* ideal beta-cristobalite germanium dioxide [#227]: DFT (PBEsol) (remark: doubtful) hole mass (harmonic mean over directions) 1.915 m_e
* orthorhombic GeO6Si2 [#21], (100) biaxial strain, ε = +2.4%: DFT (PBEsol) (remark: doubtful) hole mass (harmonic mean over directions) 2.619 m_e, energy relative to the unstrained cell 8.286 meV/atom
* cubic cesium lead bromide [#221]: PBEsol+D3 hole mass (harmonic mean over directions) 0.113 m_e, shear modulus (Hill average) 11.81 GPa, Young's modulus (Hill average) 30.80 GPa, elastic constant C11 61.43 GPa, elastic constant C12 8.54 GPa; vs lab value: CsPbBr3 (Pnma): hole mass = 0.26 m_e (angle-resolved photoelectron spectroscopy), Young's modulus = 15.8 GPa
* Ge3Hf3N8 [P-6]: TPSS hole mass (harmonic mean over directions) 1.320 m_e
* trigonal Ag3Bi2S6Sb [#164]: DFT (r2SCAN) hole mass (harmonic mean over directions) 0.293 m_e
* monoclinic ordered Cd0.5Zn0.5Se0.5Te0.5 [#6], biaxially strained by +2% in the (001) plane, cell otherwise fixed: PBEsol+D3 hole mass (harmonic mean over directions) 0.162 m_e
* rhombohedral GaO3Sc [#155], cell parameters taken from InGaO3: DFT-LDA (remark: doubtful) hole mass (harmonic mean over directions) 1.274 m_e
* monoclinic Cd3MgO7Zn3 [#8], under uniaxial strain of -0.8% in the [001] direction: DFT (PBE) hole mass (harmonic mean over directions) 0.273 m_e, energy relative to the unstrained cell 0.391 meV/atom, uniaxial stress, positive in tension -0.995 GPa
* BaAl2ZrO6 [P4/mmm]: DFT (PBE) hole mass (harmonic mean over directions) 0.814 m_e
* orthorhombic ordered Ge0.0625Si0.9375 [#38], biaxially strained by +1.5% in the (010) plane, cell otherwise fixed: revTPSS hole mass (harmonic mean over directions) 0.221 m_e
* MgCd2Zn3O6 [P3m1], -1% biaxial strain in the (0001) plane: DFT (PBE) (remark: doubtful: the gap is so narrow that the bands may be inverted) hole mass (harmonic mean over directions) 0.493 m_e
* tetragonal YTaO4 (yttrium tantalate) [#115]: DFT (PBEsol) hole mass (harmonic mean over directions) 1.335 m_e
* In3P2As [I-4m2]: DFT (PBE) hole mass (harmonic mean over directions) 0.068 m_e
* monoclinic Cl6K5Rb [#12]: DFT (PBEsol) hole mass (harmonic mean over directions) 1.587 m_e
* orthorhombic ordered GaP0.5As0.5 [#31], (001) biaxial strain, ε = +1%: DFT (r2SCAN) hole mass (harmonic mean over directions) 0.197 m_e, energy relative to the unstrained cell 1.779 meV/atom, mean in-plane stress, positive in tension 1.320 GPa
* rhombohedral Ga2LaO6Y [#155], at 15 gigapascals: DFT-LDA hole mass (harmonic mean over directions) 1.513 m_e
* rhombohedral ordered ScIn0.5Ga0.5O3 [#146], uniaxial ε_[0001] = -3%, ε_⊥ = 0: DFT (PBE) hole mass (harmonic mean over directions) 1.477 m_e
* rhombohedral AlInO3 [#161]: DFT (PBEsol) hole mass (harmonic mean over directions) 2.707 m_e, shear modulus (Hill average) 101.8 GPa, Young's modulus (Hill average) 257.2 GPa, elastic constant C11 376.0 GPa, elastic constant C12 155.3 GPa
* wurtzite zinc oxide [#186], under uniaxial strain of +2% in the [1-100] direction: DFT-LDA hole mass (harmonic mean over directions) 0.452 m_e, energy relative to the unstrained cell 1.693 meV/atom, uniaxial stress, positive in tension 2.502 GPa; vs lab value: unstrained ZnO (P63mc): hole mass = 0.59 m_e (overall value)
* In2Sn2O7 [Fd-3m]: DFT (r2SCAN) hole mass (harmonic mean over directions) 0.896 m_e
* thortveitite-type magnesium pyroarsenate: DFT (r2SCAN) hole mass (harmonic mean over directions) 1.419 m_e
* low clinoenstatite magnesium metasilicate: r2SCAN+rVV10 (remark: doubtful) hole mass (harmonic mean over directions) 5.691 m_e
* InGaAl3As5 [R3m]: PBEsol+D3(BJ) hole mass (harmonic mean over directions) 0.135 m_e
* rhombohedral ordered Cd0.5Zn0.5S [#160]: DFT (PBEsol) hole mass (harmonic mean over directions) 0.330 m_e